Computed values

[LDA] AlVO₄ [Cmcm, no. 63]: calculated smallest direct gap = 3.071 eV
[PBEsol] GaY₂ScN₄ [Cm, no. 8]: lowest optical phonon at the zone centre (negative if imaginary) = 65.70 cm⁻¹
[r2SCAN+rVV10] SnS [Cmc2₁, no. 36], biaxial ε∥ = -4.5%, (001) plane: lattice constant a = 3.801 Å, lattice constant b = 10.96 Å, lattice constant c = 4.605 Å, density = 5.221 g/cm³, mean distance to the nearest neighbour = 2.599 Å, shortest distance from S to its first shell of neighbours = 2.599 Å [experiment: unstrained SnS (herzenbergite, Pnma): density 5.2 g/cm³ (from X-ray cell)]
[r2SCAN] Pb₂HgZn₃Te₆ [P3m1, no. 156]: volume = 35 Å³ per atom
[SevenNet-0 (machine-learned potential)] Ba2Cu3O5 [Cmmm]: elastic Debye temperature = 353.9 K
[HSE06] Na₂ZnSnS₄ [I4̄2m, no. 121]: volume = 25 Å³ per atom
[r2SCAN] Mo₂GaC MAX phase: volume = 13 Å³ per atom
[PET-OMAD-S (machine-learned potential)] Li₄CaSb₂ [R3̄m, no. 166]: formation energy = -0.8 eV per atom
[HSE03] Al₄NP₂Sb [P4̄m2, no. 115]: bulk modulus = 93 GPa
[evGW0@PBEsol] Mg2ZnO3 [I4/mmm], -1.2% uniaxial strain along [110] (remark: doubtful: differences from other cells or methods may come from unequal k-meshes, smearings or other settings): calculated smallest direct gap = 5.692 eV
[rev-vdW-DF2] HfNbSn [I4/mmm, no. 139]: formation energy = -0.2 eV per atom
[optB88-vdW] ZrAlSe [P4/nmm, no. 129]: formation energy = -0.9 eV per atom
[PBEsol] CsLiCdSe₂ [I4̄m2, no. 119]: static dielectric constant = 11
[GFN1-xTB (tight binding)] Mo₃S₃Se₂Te [Cm, no. 8] (remark: doubtful: it relaxed to a cell whose proportions differ from the given one's by over 8%): lowest optical phonon at the zone centre (negative if imaginary) = 81.58 cm⁻¹
[r2SCAN] L21 TiCo₂Al, -1% axial strain in the [110] direction: volume = 12 Å³ per atom
[r2SCAN] La₂YTl₃Se₆ [C2/m, no. 12]: static dielectric constant = 22
[HSE06] NiCu₄ [I4/m, no. 87], biaxial ε∥ = +1.2%, (001) plane: density of states within about 0.2 eV of the Fermi level = 0.291 states/eV per atom, energy relative to the unstrained cell = 1.588 meV/atom, mean in-plane stress, positive in tension = 1.817 GPa
[mBEEF] TiIn [P4/mmm, no. 123], in the unit cell of TiAl: density of states within about 0.2 eV of the Fermi level = 0.581 states/eV per atom, mean Fermi velocity = 4.615 10⁵ m/s
[PET-MAD-S 1.6 (machine-learned potential)] LaTaO₄ [Cmc2₁, no. 36], biaxial ε∥ = -2.4%, (010) plane: energy relative to the unstrained cell = 19.55 meV/atom, mean in-plane stress, positive in tension = -9.934 GPa
[HSE06] Zn₄S₃Te [Amm2, no. 38]: volume = 22 Å³ per atom
[RPA@r2SCAN] Heusler TiNi₂In: formation energy = -0.4 eV per atom [experiment: formation enthalpy -114 kJ/mol (by high-temperature direct reaction calorimetry)]
[MACE-MPA-0 (machine-learned potential)] CdTiTeO₆ [P312, no. 149]: lowest optical phonon at the zone centre (negative if imaginary) = 82.57 cm⁻¹
[HSE06] FeRuRhGe [F-43m]: density of states within about 0.2 eV of the Fermi level = 0.267 states/eV per atom, spin polarisation near the Fermi level = 40.45 %, shear modulus (Hill average) = 83.77 GPa, Young's modulus (Hill average) = 225.0 GPa, elastic constant C11 = 310.8 GPa, elastic constant C12 = 202.0 GPa
[MACE-MPA-0 (machine-learned potential)] TiZn₂Si [P4/mmm, no. 123], biaxial ε∥ = -2%, (001) plane: volume = 14 Å³ per atom
[PBEsol] CsNaZn₂P₂ [P4mm, no. 99] (remark: doubtful): static dielectric constant = 16
[TPSS] Ge₅Sn₃ [R3m, no. 160] (remark: doubtful: it includes the strain energy of another functional's geometry): formation energy = 0.0 eV per atom
[PET-OMat-S (machine-learned potential)] CdPtSn₂O₆ [Cmmm, no. 65], external pressure of 6 GPa: lowest optical phonon at the zone centre (negative if imaginary) = 72.43 cm⁻¹
[HSE06] PdSe₂ [P2₁/c, no. 14], biaxial ε∥ = -2%, (001) plane: calculated band gap = 0.8 eV [experiment: PdSe2 (orthorhombic, Pbca): band gap 0.4 eV (polycrystal, thermal gap, p-type)]
[PBEsol] Fr₂Na₃BrCl₄ [Cm, no. 8]: mean electronic relative permittivity = 2.700, long-wavelength refractive index (mean over directions) = 1.643
[HSE06] HgAlTeI [P3m1, no. 156]: volume = 40 Å³ per atom
[EAM (force field)] CoPdNi₄ [P3m1, no. 156], +2.4% axial strain along [112̄0] at fixed cross-section: energy relative to the unstrained cell = 5.156 meV/atom, uniaxial stress, positive in tension = 5.494 GPa
[r2SCAN+D3(BJ)] YLu2F3Br6 [C2/m], -1% uniaxial strain along [001]: lowest optical phonon at the zone centre (negative if imaginary) = 41.94 cm⁻¹